Calculated properties

formula & symmetry & case & observed & theory & remark & result \\
\hline
KBaSb & F-43m & - & - & DFT (PBEsol) & - & m$_{e}$* 0.23 m_e \\
Pt-Cu-Zn compound Pt$_{2}$CuZn & Cmmm & - & - & rSCAN & - & cell volume per atom 13.8 A^3/atom \\
Sc-Co-Ga compound Sc$_{2}$Co$_{3}$Ga & R-3m & +0.5% [1-100] uniaxial strain & - & PET-OMat-S (machine-learned potential) & - & minimum optical phonon frequency ω$_{min}$ at the Γ point (imaginary modes negative) 97.58 cm⁻¹ \\
hawleyite (CdS) & - & - & band gap = 2.4 eV (sphalerite) & hybrid DFT (HSE06) & - & theoretical VBM–CBM gap 2.09 eV \\
Fe-Cd-Ag compound FeCd$_{2}$Ag & P4/mmm & (001) plane strained biaxially by +1% & - & HSE12s & doubtful & strain energy per atom 1.507 meV/atom; average in-plane stress (tensile positive) 0.928 GPa \\
MgGeO$_{3}$ & R32 & - & - & DFT-LDA & - & minimum optical phonon frequency ω$_{min}$ at the Γ point (imaginary modes negative) 218.4 cm⁻¹ \\
SrCaPd2O6 & Amm2 & - & - & hybrid DFT (HSE06) & without LO-TO splitting & top zone-centre optical mode 668 cm⁻¹ \\
Co-Sn compound CoSn$_{2}$ & I4/mcm & - & - & hybrid DFT (HSE06) & without LO-TO splitting & top zone-centre optical mode 235 cm⁻¹ \\
copper aluminum nickel oxide Cu$_{3}$Al$_{2}$NiO$_{6}$ & C2/m & - & - & DFT (PBEsol) & doubtful: it relaxed to a cell whose proportions differ from the given one's by over 8% & cell volume per atom 10.0 A^3/atom \\
GeH3Cl & Cmc21 & at 4 GPa & - & rVV10 & - & cell volume per atom 12.8 A^3/atom \\
TaRuO4 & Cmmm & - & - & mBEEF & - & net magnetic moment μ 0.17 Bohr magnetons per atom \\
rubidium cesium calcium hydride RbCsCaH$_{4}$ & I4mm & - & - & PET-MAD-S 1.6 (machine-learned potential) & - & ΔE$_{f}$ -0.41 eV/atom \\
Cd$_{2}$HgZnSe$_{3}$S & Pmm2 & - & - & M06-SX & - & theoretical E$_{g}$^dir 1.288 eV \\
NaAlAsH & P6$_{3}$mc & -2% [11-20] uniaxial strain & - & GW (G0W0 from r2SCAN) & - & theoretical VBM–CBM gap 3.04 eV \\
NaAsSe$_{3}$ & C2/m & - & - & DFT (PBEsol) & - & cell volume per atom 26.2 A^3/atom \\
WC-type OsB & - & - & - & MS2 & - & in-plane ρλ product 8.538 10⁻¹⁶ Ω m²; ρλ product along [001] 14.71 10⁻¹⁶ Ω m² \\
La$_{6}$As$_{2}$SbBi$_{2}$P & C2/m & - & - & DFT (PBEsol) & - & N(E) within ~0.4 eV of E$_{F}$ 0.253 states/eV per atom; isotropic shear modulus μ (Hill approximation) 34.20 GPa; polycrystalline Young's modulus (Hill) 86.72 GPa; highest Gamma-point phonon wavenumber of the calculated cell 208.8 cm⁻¹; mixing energy relative to La$_{6}$As$_{2}$SbBi$_{3}$ and La$_{6}$As$_{2}$SbP$_{3}$ in the C2/m structure 10.25 meV/atom; isotropic Poisson ratio (VRH) 0.268 \\
Rh-Pt-Ni-Al compound Rh$_{2}$PtNiAl$_{4}$ & R-3m & shear strain of +3% between the [1-100] and [0001] directions & - & MACE-MPA-0 (machine-learned potential) & without LO-TO splitting & top zone-centre optical mode 316 cm⁻¹ \\
Sc2SeTe & R-3m & - & - & HISS & without LO-TO splitting & top zone-centre optical mode 256 cm⁻¹ \\
MgRuGa & Cmcm & - & - & MACE-MPA-0 (machine-learned potential) & - & cell volume per atom 16.2 A^3/atom \\
Ba$_{3}$SiSeS$_{3}$O & R3m & - & - & WC & - & theoretical VBM–CBM gap 2.71 eV \\
TaTe4 & P4/mcc & - & band gap = 0 eV (metallic, no gap) & r2SCAN+D3(BJ)-ATM & - & theoretical VBM–CBM gap 0.00 eV \\
Sr-Cu-Ag compound Sr$_{2}$CuAg & P4/mmm & - & - & MS2 & - & N(E) within ~0.2 eV of E$_{F}$ 0.792 states/eV per atom; mean Fermi speed 4.799 10⁵ m/s \\
hafnium titanium vanadium nitride HfTiVN$_{3}$ & P3m1 & (0001) plane strained biaxially by -0.8% & - & DFT (PBEsol) & - & minimum optical phonon frequency ω$_{min}$ at the Γ point (imaginary modes negative) 143.0 cm⁻¹ \\